Simulation summary

crystal  symmetry  system  method  average volume per atom [A^3/atom]  measured
MgZn$_2$O$_3$  C2/m  +0.8% uniaxial strain along [100]  PET-OMat-S (machine-learned potential)  10.1  -
tetragonal K$_2$SnCl$_6$  -  -  MACE-MPA-0 (machine-learned potential)  30.4  volume = 27.61 Å³/atom (diffraction)
NbMo$_3$N$_4$  P$\bar{6}$m2  P-6m2 order with 12% unlike pairs  PET-MAD-S 1.6 (machine-learned potential)  10.2  -
cubic PbHfO3  Pm-3m  -  r2SCAN+rVV10  14.0  PbHfO3 (Pbam): volume = 14.12 Å³/atom (diffraction)
10H-ZnS  -  -1.5% uniaxial strain along [11-20]  PET-OMat-S (machine-learned potential)  20.1  unstrained ZnS (10-layer polytype, P63mc): volume = 19.76 Å³/atom (diffraction)
ordered Al$_{0.75}$In$_{0.25}$N  C2/m  -  PBE  9.7  -
Ta2HfMoSe8  P3m1  -  PBE+D3(BJ)  21.6  -
Sc$_5$AlN$_6$  C2/m  -  PBE  11.1  -